1. tetragonal RhPdCaP2 (No. 119): DFT (LDA) density of states within about 0.2 eV of the Fermi level 0.496 states/eV per atom
2. Fr2CsI3Cl6 (C2/m): DFT-r2SCAN mean electronic relative permittivity 3.234, long-wavelength refractive index (mean over directions) 1.798
3. tetragonal BaSb2O6 (barium antimonate) (No. 123), ε_biax = -2% in the (001) plane: DFT-HSE06 volume 13.5 Å³/atom; vs measured: unstrained BaSb2O6 (P-31m): volume = 15.59 Å³/atom (294 K, diffraction)
4. orthorhombic AgNa2Cl3 (No. 71): DFT-r2SCAN lowest optical phonon at the zone centre (negative if imaginary) 62.06 cm⁻¹
5. rhombohedral Ir4Sb3AsSe4 (No. 146): WC mean electron mass 0.35 m_e
6. monoclinic Ga4TeSeS2 (No. 8): rVV10 mean electron mass 0.11 m_e
7. monoclinic Au4H4SeS3 (No. 8), ε_biax = -1.6% in the (100) plane: r2SCAN+D3(BJ) longest distance from Au to its first shell of neighbours 2.420 Å
8. cubic AlAgCsFrCl6 (No. 216): PBEsol+SOC volume 26.0 Å³/atom
9. SrSi2-type barium disilicide, ε_biax = -1% in the (111) plane: SG4 lowest optical phonon at the zone centre (negative if imaginary) 56.67 cm⁻¹
10. FeSi-type RuGe, under uniaxial strain of +2% in the [111] direction: DFT-PBEsol (remark: without LO-TO splitting) top optical phonon 300 cm-1
11. tetragonal Nb2C (diniobium carbide) (No. 136): DFT-r2SCAN density of states within about 0.2 eV of the Fermi level 0.499 states/eV per atom, Drude plasma energy (mean over directions) 4.898 eV, Drude plasma energy (in the basal plane) 4.822 eV, Drude plasma energy (along c) 5.047 eV, resistivity times mean free path, ρλ (mean over directions) 10.94 10⁻¹⁶ Ω m², resistivity times mean free path, ρλ (in the basal plane) 11.27 10⁻¹⁶ Ω m²
12. monoclinic Tl2YLaTeS3 (No. 6): vdW-DF-cx (remark: doubtful: it includes the strain energy of another functional's geometry) energy of formation -1.50 eV/atom
13. trigonal AlIn5As3Sb3 (No. 156): DFT-r2SCAN energy of formation -0.31 eV/atom
14. wurtzite InP (P63mc), +4.5% shear strain between [11-20] and [0001]: DFT-HSE06 calculated smallest direct gap 1.339 eV, energy relative to the unstrained cell 4.782 meV/atom, shear stress 1.323 GPa; vs measured: InP (P63mc): band gap = 1.42 eV (nanostructure, 300 K, photoluminescence)
15. L12 Pd3Ti (No. 221): r2SCAN+rVV10 volume 14.6 Å³/atom; vs measured: volume = 13.94 Å³/atom (diffraction)
16. tetragonal Cu2IrFe (No. 99): DFT-PBEsol (remark: not the ground state) lowest optical phonon at the zone centre (negative if imaginary) 120.5 cm⁻¹